First-principles data

* (112̄0) MgIr₂Zn₆ surface [R3̄m], 3.6 Å thin film: PBEsol vacuum work function 4.09 eV
* (0 0 1) LaZnGa₃ surface [P2₁/m], 22.8 Å thin film: HISS vacuum work function 4.54 eV
* (1 0 0) Cs₂TlSb surface [Imm2], 9.2 Å thin film: HLE16 ionization energy 2.10 eV
* Bi2S3O12 [C2/c], As substituting for O (site 1 of 6), 1 in 24: HSE06 theoretical HOMO-LUMO energy gap ΔEHL 2.440 eV, net magnetic moment of the simulation cell (spin only) 1 Bohr magnetons, max. atomic spin moment ms 0.428 Bohr magnetons
* La₂YNi [Pnma], neutral lanthanum antisite on the yttrium site, pure-element reservoirs, 32-atom supercell: HSE06 (remark: doubtful: it includes the strain energy of another functional's geometry) energy of formation 0.10 eV
* Mg3Al2Se6 [R3], neutral Al-on-Mg antisite, 33-atom cell: HSEsol (remark: doubtful: the moment doesn't fit the electron count, so bands are partly filled on this k-mesh) theoretical largest eigenvalue gap in the neighborhood of the Fermi level 2.298 eV, theoretical HOMO-LUMO energy gap ΔEHL 0.000 eV, net magnetic moment of the simulation cell (spin only) 0.503 Bohr magnetons, max. atomic spin moment ms 0.115 Bohr magnetons
* Sr2Al7Si [P-4m2], neutral Al vacancy (site 4 of 5), 40-atom cell, from the pure elements: PBEsol energy of formation 0.24 eV
* In₆AlAs₄Sb₃ [R3m], neutral vacancy on the arsenic sublattice (site 1 of 4), pure-element reservoirs, 42-atom supercell: MACE-MPA-0 (machine-learned potential) energy of formation 1.65 eV
* (1 0 0) CaRhPtGa₂ surface [P4/nmm], 6.4 Å thin film: HSE06 (remark: doubtful: it includes the strain energy of another functional's geometry) surface energy γ 1.24 J/m2
* CsRbHOCl [Cm], neutral vacancy on the hydrogen sublattice, pure-element reservoirs, 30-atom supercell: N12 (remark: doubtful: it includes the strain energy of another functional's geometry) energy of formation 2.77 eV
* (0 1 0) anti-PbCl2-type Rb₂Te surface, 11.0 Å thin film: HISS theoretical minimum direct band gap 2.422 eV
* (101̄0) YAlSi surface [P6̄2m], 6.0 Å thin film: r2SCAN+SOC surface energy γ 1.16 J/m2
* scheelite-type SrWO₄, lutetium at the strontium position, 10% Lu substitution: r2SCAN (remark: doubtful: differences from other cells or methods may come from unequal k-meshes, smearings or other settings) max. atomic spin moment ms 0.086 Bohr magnetons
* (1 1 0) RhNi₃Al₄ surface [P4/mmm], 10.2 Å thin film: HSE06 vacuum work function 4.85 eV
* Cu2HgI4 [P-42m], In substituting for Hg, 1 in 4: EV93 theoretical largest eigenvalue gap in the neighborhood of the Fermi level 1.098 eV, theoretical HOMO-LUMO energy gap ΔEHL 0.000 eV [experimental value: Cu2HgI4 (I-42m): band gap 1.96 eV (film, optical measurement)]
* MgCd₆SeTe₆ [R3m], antimony at the selenium position, 1/4 substitution: r2SCAN net magnetic moment of the simulation cell (spin only) 1 Bohr magnetons, max. atomic spin moment ms 0.304 Bohr magnetons
* Sc2IrCu [P4/mmm], neutral Sc-on-Ir antisite, 32-atom cell: r2SCAN electronic density of states near the Fermi level (within about 0.4 eV) 0.636 states/eV per atom
* (0 0 1) HfW₂TiO₈ surface [Immm], 6.9 Å thin film: BEEF-vdW theoretical energy band gap 0.00 eV
* Cd₂Si₂P₃As [C2]: GLLB-SC electron effective mass m* 0.36 m_e
* CdZn₅Te₆ [R3], gallium at the zinc position (site 3 of 3), 1/20 substitution: HSE06 (remark: doubtful) net magnetic moment of the simulation cell (spin only) 1 Bohr magnetons
* SrCa₃AgPd₃ [Pmm2]: MACE-MPA-0 (machine-learned potential) K0 44 GPa
* Ba2HgO2Br2 [C2/m]: HSE06 min. internuclear distance 1.988 Å
* (101̄0) Zr₃CoNi₂Al₃ surface [P6̄2m], 17.6 Å thin film: HSE12 theoretical energy band gap 0.00 eV
* Nb5Se4 [I4/m], (110) surface, 7.0 Å film: r2SCAN+SOC (remark: doubtful: it includes the strain energy of another functional's geometry) surface energy γ 0.73 J/m2
* AuGeAs₂ [I4̄2d], neutral vacancy on the germanium sublattice, 32-atom supercell: r2SCAN+rVV10 electronic density of states near the Fermi level (within about 0.4 eV) 0.463 states/eV per atom
* (1 1 0) La₃Ag₂Zn surface [P4/mmm], 10.6 Å thin film: PET-OMAD-S (machine-learned potential) surface energy γ 0.72 J/m2
* MgZn₂O₃ [P3̄m1], neutral vacancy on the zinc sublattice (site 2 of 2), 48-atom supercell: r2SCAN net magnetic moment of the simulation cell (spin only) 2 Bohr magnetons, max. atomic spin moment ms 0.191 Bohr magnetons
* NaCrSe₂ [P3̄m1], neutral selenium self-interstitial, pure-element reservoirs, 36-atom supercell: r2SCAN+rVV10 energy of formation 2.17 eV
* LaFeO3 [R-3c], (11-20) surface, 8.2 Å film: PBEsol vacuum work function 4.30 eV
* (0 0 1) Ta₆Cr₅Mn surface [Immm], 13.0 Å thin film: PBEsol electronic density of states near the Fermi level (within about 0.2 eV) 1.011 states/eV per atom
* GdAgSi [P6̄2m]: r2SCAN polycrystalline transverse sound velocity 2.624 km s⁻¹, Debye temperature from elastic constants 317.2 K
* Nb₂AlC MAX phase [P6₃/mmc], mercury at the aluminum position, 1/8 substitution: PBEsol (remark: doubtful) ΔE_sub 0.89 eV